According to DFT (LDA), γ′-Ni3Al in No. 221 (at p = 16 GPa) (remark: doubtful: the smearing may have much effect on the result) has a mean density of states in a window of roughly ±0.2 eV centred on EF of 1.067 states/eV per atom, a Fermi velocity averaged over the Fermi surface of 2.247 10⁵ m/s and a maximum atom-resolved spin moment of 0.001 μB. In the lab, Ni3Al (cubic Cu3Au type (L1_2), Pm-3m) at ambient pressure shows an ordered moment of 0.075 μB (for Ni, magnetisation).